Zn3CuLi2Rb3TeS5 [Imm2, no. 44] was studied in r²SCAN+rVV10, where its volume equals 22 Å³/atom.
As measured, P2O5 (Pnma) has a volume of 11.50 Å³/atom (233 K, diffraction). P2O5 [P41212] was studied in r²SCAN, where its volume equals 10 Å³/atom.
As measured, ScP (Fm-3m) has a volume of 18.74 Å³/atom (diffraction). Within r²SCAN+rVV10, zinc-blende ScP is found to have a volume of 26 Å³/atom.
Within r²SCAN, Ni2Pr2Li [P4/mbm, no. 127] is found to have a volume of 22 Å³/atom.
Within r²SCAN, Pb4Mn4W [C2/m, no. 12] is found to have a volume of 22 Å³/atom.
Within r²SCAN, BaScHfAsSe3 [Pnma] is found to have a volume of 26 Å³/atom.
HfFe2B4 [Immm] was studied in r²SCAN, where its volume equals 9 Å³/atom.
MnLiKAs2O6 [P2_1, no. 4] was studied in r²SCANh, where its volume equals 16 Å³/atom.
Sc2BrF5 [P4/mmm] was studied in r²SCAN, where its volume equals 19 Å³/atom.
Within r²SCAN, Ta2LuC3 [Immm, no. 71] is found to have a volume of 12 Å³/atom.
In the lab, CaTe (Fm-3m) shows a volume of 31.93 Å³/atom (diffraction). rock-salt CaTe was studied in r²SCAN+rVV10, where its volume equals 32 Å³/atom.
Within HSE06, Nb2Sn2O7 [C2/m, no. 12] is found to have a volume of 15 Å³/atom.